Simulation summary

| Formula | Symmetry | System | Method | Remark | Result | expt. |
|---|---|---|---|---|---|---|
| monoclinic Sr2BiSbO4BrCl | Pm | P = 2 GPa | PBEsol | - | calculated direct band gap 3.674 eV | - |
| hexagonal Ca3As2 (calcium arsenide) | P63/mmc | - | GLLB-SC | - | calculated direct band gap 3.270 eV | - |
| triclinic C4H10O | P1 | P = 3 GPa | r2SCAN+D3(BJ) | - | calculated direct band gap 6.905 eV | - |
| trigonal NaMgBiI6 (sodium magnesium bismuth iodide) | P312 | - | AM05 | - | calculated direct band gap 2.623 eV | - |
| beta-InSe | P63/mmc | +1.12% shear strain between [11-20] and [1-100] | r2SCAN+D3(BJ) | - | calculated direct band gap 0.864 eV | InSe (P63/mmc): band gap = 1.34 eV (as the energy of the lowest free exciton, at 17 K, by optical absorption, on a single crystal) |
| trigonal Mg3Nb6O11 (magnesium niobium oxide) | P-3m1 | +0.75% biaxial strain parallel to (10-10) | GW (G₀W₀@r2SCAN) | - | calculated direct band gap 1.649 eV | - |
| carbon dioxide phase III | - | P = 6 GPa | DD-r2SCANH | - | calculated direct band gap 12.45 eV | - |
| orthorhombic KInTe (potassium indium telluride) | Cmcm | - | HSE06 | - | calculated direct band gap 0.458 eV | - |
| orthorhombic CdZn2STe2 | C222 | +1% biaxial strain parallel to (001) | HSE12 | - | calculated direct band gap 1.111 eV | - |
| ScSeF | Pmmn | - | GW (G₀W₀@HSE06) | - | calculated direct band gap 3.633 eV | - |
| triclinic C18H16Cl2N4Pd | P-1 | P = 1.5 GPa | rVV10 | - | calculated direct band gap 2.321 eV | - |
| tetragonal Hg2Zn5S7 (mercury zinc sulfide) | I-4m2 | -3% biaxial strain parallel to (001) | r2SCAN+D4+SOC | - | calculated direct band gap 1.066 eV | - |
| Al2S3 | Imm2 | - | HSE06 | - | calculated direct band gap 3.091 eV; hole effective mass mh* harmonically averaged over directions 1.068 m0 | Al2S3 (α, P61): band gap = 4.1 eV (300 K) |
| orthorhombic Sc2O3 (scandium oxide) | Pbca | - | r2SCAN | - | calculated direct band gap 4.506 eV | Sc2O3 (Ia-3): band gap = 6.0 eV (approximate) |
| monoclinic Al4InGaP4As2 | Cm | +4.5% [001] uniaxial strain, lateral dimensions fixed | r2SCAN | - | calculated direct band gap 1.735 eV | - |
| rhombohedral Mg2PbHg4Se7 (magnesium lead mercury selenide) | R3m | P = 1 GPa | HSE06 | - | calculated direct band gap 0.722 eV | - |
| K4Na2PBi | P-6m2 | - | sX-LDA | - | calculated direct band gap 0.151 eV | - |
| monoclinic POF | P21 | +3.6% uniaxial strain parallel to [001] | HSE06+D3 | doubtful: the cell may not be fully relaxed | calculated direct band gap 5.703 eV; hole effective mass mh* harmonically averaged over directions 1.252 m0 | - |
| monoclinic yttrium oxide | - | +4.5% biaxial strain parallel to (010) | GW (G₀W₀@HSE06) | - | calculated direct band gap 5.946 eV | unstrained Y2O3 (cubic, Ia-3): band gap = 5.6 eV |
| monoclinic Cu2SiS3 | - | P = 10 GPa | SCAN+rVV10 | - | calculated direct band gap 1.913 eV | Cu2SiS3 (Cc) at ambient pressure: band gap = 2.56 eV (powder) |
| monoclinic GeBiSbTe4 | Cm | -3.6% biaxial strain parallel to (100) | LDA | doubtful: the gap is so narrow that the bands may be crossed or inverted | calculated direct band gap 0.033 eV | unstrained GeBiSbTe4 (trigonal, R-3m): band gap = 0.2 eV |
| ZrSe3 | Cmcm | - | HSE06+D3(BJ) | - | calculated direct band gap 1.291 eV | - |
| hexagonal InGaO3 (indium gallium oxide) | P61 | -1% uniaxial strain parallel to [0001] | HSE06 | - | calculated direct band gap 3.661 eV; E(ε) − E(0) 0.418 meV per atom; tension-positive uniaxial stress -0.790 GPa | unstrained InGaO3 (β-Ga2O3 type, C2/m): band gap = 3.3 eV (approximate) |
| tetragonal InAl4As4Sb | I-4m2 | P = 8 GPa | HSE06 | - | calculated direct band gap 1.688 eV; median optical transition energy E_med 5.114 eV | - |